DFT results

Au₄Cu₄Ge [#139] by DFT (LDA) => ΔEf 0.05 eV per atom
WFe₃ [#123] by DFT-PBEsol => volume per atom 12.1 A^3/atom
ScCuAl₄Ge₂ [#166] by DFT-PBEsol => bulk modulus B0 90 GPa
MgZr₂Mo [#123] by SOGGA11 (remark: doubtful: it relaxed to a cell whose proportions differ from the given one's by over 8%) => DOS within ~0.2 eV of EF 1.052 states/eV per atom, mean carrier speed at the Fermi energy 2.658 10⁵ m/s, C11 156.9 GPa, C12 58.56 GPa, C13 52.04 GPa, C33 39.85 GPa
Li₄Ba₂SrCaP₄ [#12] by N12-SX => theoretical minimum direct band gap 1.645 eV
Co₄AgNi [#187] by MACE-MPA-0 (machine-learned potential) => Hill shear modulus 69.21 GPa, isotropic Young's modulus in the Voigt–Reuss–Hill (VRH) scheme 181.3 GPa, C11 280.7 GPa, C12 134.1 GPa, C13 75.99 GPa, C33 300.4 GPa
Ni₂Ge [#189] by DFT (r2SCAN) => volume per atom 11.7 A^3/atom
Ti2AlN [P63/mmc], +1.6% uniaxial strain along [0001], other dimensions held by DFT (r2SCAN) => DOS within ~0.2 eV of EF 0.461 states/eV per atom, strain energy Es 3.083 meV/atom, applied uniaxial stress (σ > 0 for tension) 4.747 GPa
Mo2SSe3 [P3m1] by GFN1-xTB (tight binding) (remark: doubtful: it relaxed to a cell whose proportions differ from the given one's by over 8%) => theoretical bandgap energy 0.80 eV
Y₃CuO₆ [#2] by hybrid DFT (HSE06) => theoretical bandgap energy 2.21 eV
TiO2-II [Pbcn] by MACE-MPA-0 (machine-learned potential) => bulk modulus B0 188 GPa; vs expt.: bulk modulus = 206 GPa (quasi-hydrostatic compression in a laser-heated diamond anvil cell)
VRh2 [I4/mmm] by DFT-PBEsol => Debye temperature from elastic constants 443.7 K